Calculated properties

r²SCAN+rVV10 predicts that an isolated sheet of Sb6STe8 (#8) (layer number N = 1) (remark: doubtful: it includes the strain energy of another functional's geometry) has a formation energy of -0.08 eV/atom.
SOGGA gives a neutral Fe_Ni center in Fe9Pt2Ni (#123) (48-atom supercell, referenced to the pure elements) (remark: doubtful: it includes the strain energy of another functional's geometry) a formation energy of 0.29 eV.
DFT (r2SCAN) gives a Ga_In center (site 2 of 5) in Mg3AgIn12 (#123) (4.17% Ga doping) a density of states within about 0.4 eV of the Fermi level of 0.391 states/eV per atom.
PET-MAD-S 1.6 (machine-learned potential) predicts that TaRhP(001) (#62) (film thickness 10.7 Å) has a surface energy of 2.21 J/m2.
DFT (LDA) gives a (001) film of CaGaAl2 (about 11 Å thick (on the ordered crystal's own axes), with In for the outermost Al) (remark: doubtful) a density of states within about 0.2 eV of the Fermi level of 0.460 states/eV per atom.
AK13 predicts that ilmenite-type ZnGeO3 has a calculated widest gap near the Fermi level of 3.510 eV and a calculated gap between filled and empty levels of 3.510 eV.
DFT (r2SCAN) gives a Pb_Zn center (site 2 of 2) in monoclinic ZnAs2 (site fraction 1/8) a lattice constant a of 9.553 Å, a lattice constant b of 7.798 Å, a lattice constant c of 8.032 Å, a mean distance from the doped site to its 4 nearest neighbours of 2.882 Å and a change in volume per atom of 3.620 %.
hybrid DFT (HSE06) gives Ba2YSnO6 (Fm-3m) a formation energy of -2.48 eV/atom.
hybrid DFT (HSE06) gives InCu3O2(110) (#64) (film thickness 4.6 Å) (remark: doubtful: it includes the strain energy of another functional's geometry) a surface energy of 0.32 J/m2.
DFT (LDA) gives a Co_Cr center in SrCrNiP2 (#119) (site fraction 1/5) a density of states within about 0.4 eV of the Fermi level of 0.593 states/eV per atom.
HISS gives Ta2Mo2Se5Te3 (P3m1) a largest spin moment on one atom of 0.552 μB.
hybrid DFT (HSE06) predicts that HfNbCSn (#164) (remark: doubtful: it includes the strain energy of another functional's geometry) has a formation energy of -0.71 eV/atom.
hybrid DFT (HSE06) predicts that BaSr2Pd2(100) (#36) (film thickness 4.5 Å) has a density of states within about 0.2 eV of the Fermi level of 0.605 states/eV per atom.
DFT-PBEsol gives MgScRhPt(110) (#216) (film thickness 6.7 Å) a work function of 4.23 eV.
optB88-vdW predicts that a Mn_Cu center in TaCuAl6 (#123) (site fraction 1/4) (remark: doubtful: it includes the strain energy of another functional's geometry) has a substitution energy of -1.29 eV.
DFT-PBEsol gives Fe5Ga(110) (#12) (film thickness 10.4 Å) a work function of 4.17 eV.
hybrid DFT (HSE06) gives a neutral V_Ga center (site 3 of 3) in Ca2Pt3InGa4 (#115) (simulation box of 30 atoms) a density of states within about 0.4 eV of the Fermi level of 0.378 states/eV per atom.
mBEEF predicts that a neutral V_Zr center in Zr2AgIn (#123) (simulation box of 32 atoms) has a density of states within about 0.4 eV of the Fermi level of 0.789 states/eV per atom.
DFT-PBEsol predicts that a K_Sr center (12-fold site) in Sr3In11 (#12) (site fraction 1/6) has a lattice constant a of 12.18 Å, a lattice constant b of 14.29 Å, a lattice constant c of 4.865 Å, a mean distance from the doped site to its 12 nearest neighbours of 3.657 Å and a change in volume per atom of 0.732 %.
DFT (r2SCAN) predicts that Ca2Pd3RhGe2P2 (#5) has a mean distance from Rh to its 4 nearest neighbours of 2.425 Å and a mean distance from Pd to its 4 nearest neighbours of 2.486 Å.
DFT-PBEsol predicts that the (311) surface of Ni3Si (Pm-3m) (4.2 Å film) has a density of states within about 0.2 eV of the Fermi level of 1.019 states/eV per atom.
PBEsol+DMFT gives a substitutional vanadium impurity at the Cd site in chalcopyrite CdGeP2 (10% V doping) a largest lasting moment of a d shell in the paramagnet of 2.826 μB and a largest instantaneous moment of a d shell of 3.048 μB.
DFT (LDA) gives Ti6Al7 (#166) a density of states within about 0.4 eV of the Fermi level of 0.659 states/eV per atom.
HISS predicts that the (11-20) surface of Cr2InCl6 (P-31m) (12.4 Å film) (remark: doubtful: this k-mesh is coarse for a metal) has an ionization energy of 7.33 eV.
DFT-PBEsol gives In4P3As(11-20) (#160) (film thickness 6.3 Å) an ionization energy of 5.14 eV.
optB88-vdW gives a Zn_Cd center in CdHg3Se4 (#121) (site fraction 1/4) (remark: doubtful: it includes the strain energy of another functional's geometry) a substitution energy of -0.17 eV.
PBEsol+DMFT predicts that Sr4Ti4O11 (#25) has a largest lasting moment of a d shell in the paramagnet of 0.200 μB, a largest instantaneous moment of a d shell of 1.275 μB and a mass enhancement of the quasiparticles of 1.239.
HISS predicts that an Al_Zn center in Ti4ZnN3 (#194) (25% Al doping) has a density of states within about 0.4 eV of the Fermi level of 0.297 states/eV per atom.
HISS predicts that the (010) surface of Pb5Sn2Se7 (C2/m) (13.4 Å film) has a calculated smallest direct gap of 1.238 eV.
r²SCAN+D3(BJ)-ATM predicts that In2S3 (Pbam) has a volume of 24.2 Å³/atom. When In2S3 (R-3c) is measured, the volume is 21.83 Å³/atom (diffraction).
hybrid DFT (HSE06) gives a neutral V_Ni center (next to 10 Ni and 2 Sn) in Ni5Sn (#155) (24-atom host supercell, Ni-rich regime) (remark: doubtful: it includes the strain energy of another functional's geometry) a formation energy of -0.39 eV.
PBEsol+DMFT predicts that a substitutional vanadium impurity at the Cr site in NaCrF6 (#148) (site fraction 1/4) has a largest lasting moment of a d shell in the paramagnet of 1.030 μB and a largest instantaneous moment of a d shell of 1.683 μB.